DFT results

With DFT-PBEsol, we obtain for La2Co2O3Se2 [I4/mmm, No. 139] (spins alternating (101) planes) a volume per atom of 15.5 Å3/atom. Experimentally, La2Co2O3Se2 (I4/mmm) has a volume of 16.84 Å³/atom (300 K, diffraction).
Calculations on PdNi [P-3m1, No. 164] with EAM (force field) yield a volume per atom of 13.2 Å3/atom.